Benchmark for SrVO2(PO4) (P21/c)

Volume
- expt.: 12.65 Å³/atom (diffraction)
- calculated, r2SCAN: 12.69 Å³/atom